(C12H14N2)Br2 (P-1): theory against experiment

Volume
- calculated, r2SCAN+rVV10: 10.47 Å³/atom
- lab: 11.08 Å³/atom (298 K, diffraction)